Computed values

compound & symmetry & system & experiment & method & volume [Å³ per atom] \\
\hline
Co2 Ga3 Mg2 & C2/m & (001) in-plane biaxial strain of +2% & - & PET-OMat-S (machine-learned potential) & 16.0 \\
In1 La3 N2 & P6$_3$/mmc & - & - & optPBE-vdW & 23.7 \\
Ag2 Al4 Ir1 Pt1 & P4mm & - & - & MS-PBEl & 15.1 \\
eta-AuSn$_4$ & Ccce & starting from the Aba2 structure & AuSn4 (Aea2): volume = 24.84 Å³/atom (diffraction) & PET-MAD-S 1.6 (machine-learned potential) & 25.6 \\
indium bismuthide & P4/nmm & (110) in-plane biaxial strain of +1.6% & unstrained InBi (P4/nmm): volume = 29.88 Å³/atom (diffraction) & mBEEF & 31.6 \\
Mo5 Ta2 & C2/m & - & - & MACE-MPA-0 (machine-learned potential) & 16.3 \\
As1 S2 & P-3m1 & - & - & HSE06+D3(BJ) & 18.8 \\
As4 Be1 Hg1 Si2 & I-4 & - & - & PBEsol & 21.2 \\
PbTi2NbO6 & Fm-3m & at 8 GPa & - & MACE-MPA-0 (machine-learned potential) & 11.8 \\
NaCdI3 & R-3 & -1% biaxial strain in the (0001) plane & - & vdW-DF2 & 39.3 \\
HfVAl2N2 & Amm2 & - & - & PBEsol & 12.2 \\
Al3 Ga4 P3 Sb4 & R3m & (0001) in-plane biaxial strain of +0.8% & - & SevenNet-0 (machine-learned potential) & 26.0 \\
Mg1 Pb1 Sn1 Te3 & P3m1 & -3% strain applied along the [0001] axis & - & LDA & 28.9 \\
Hf2 P2 Pd1 Ru1 & P-4m2 & - & - & MS1 & 17.5 \\
LuInC3N6 & R3 & - & - & PBEsol & 14.6 \\
Ag2 S2 Si1 Te2 Zn1 & Fmm2 & - & - & PET-MAD-S 1.6 (machine-learned potential) & 25.1 \\